H2TeO4 (Pc) / r2SCAN+rVV10 shifted to the HSE06 gap / optical absorption edge at 1 μm⁻¹ (direct transitions only): 4.37 eV / calculated absorption onset relative to the band gap: 0.56 eV / optical absorption edge at 10 μm⁻¹ (direct transitions only): 4.88 eV / linear absorption coefficient (direct transitions, 589 nm): 0.00 per μm / η_max of an ideal 0.5 μm thick solar cell (direct transitions only): 0.0 %
CaCoSi (P4/nmm, #129) / r2SCAN+rVV10 / shear modulus of elasticity: 40.2 GPa / Young modulus: 93.9 GPa / negative ratio of transverse to axial strain: 0.17 / ρ: 3.75 g/cm3 / incompressibility K: 27.5 GPa / universal anisotropy index A^U: 5.5
MgPt3Sr2Zn4 (P-4m2, #115) / DFT (r2SCAN) / real part ε1 of the complex permittivity for 633 nm light: -10 / imaginary part of the relative permittivity at 633 nm: 18
MgCl2·4H2O (Pbcn, #60) / r2SCAN+rVV10 / closest O–H contact distance: 0.97 angstrom / closest Mg–O contact distance: 2.04 angstrom / closest H–Cl contact distance: 2.18 angstrom
Rb2SrPbF6 (Fm-3m) / DFT (r2SCAN) / closest Sr–F contact distance: 2.36 angstrom / closest Pb–F contact distance: 2.40 angstrom / closest Rb–F contact distance: 3.37 angstrom
Hf2N2O (P1, #1) / hybrid DFT (HSE06) / calculated Eg^dir: 3.26 eV / calculated band gap with SOC: 3.14 eV / calculated Eg^dir (with SOC): 3.26 eV
Au4Ba2Ge3Zn (P-4m2, #115) / DFT (r2SCAN) / real part ε1 of the complex permittivity for 633 nm light: -0.69 / imaginary part of the relative permittivity at 633 nm: 18
HgZnO2 (I-42d) / DFT (r2SCAN) / 5d-projected local density of states at the Fermi level per eV per mercury atom: 0.007 / 3d-projected local density of states at the Fermi level per eV per zinc atom: 0.009 / 2p-projected local density of states at the Fermi level per eV per oxygen atom: 0.025
ordered InI0.2Br0.8 (C2/m, #12) / r2SCAN+rVV10 / E_f: -0.63 eV/atom
magnesium manganese(III) oxide (P21, #4) / r2SCAN+U / average volume per atom: 10.0 Å³ per atom [experiment: MgMn2O4 (I41/amd): volume 10.88 Å³/atom (diffraction)]
SrP2S6 (C2/c) / hybrid DFT (HSE06) / calculated Eg^dir: 3.11 eV / calculated band gap with SOC: 3.02 eV
NbZn15 (P-6m2) / DFT (r2SCAN) / niobium 4d occupation number per atom: 5.5 / occupied Nb 4d band center relative to the Fermi level: -2.03 eV / zinc 3d occupation number per atom: 10 / occupied Zn 3d band center relative to the Fermi level: -7.95 eV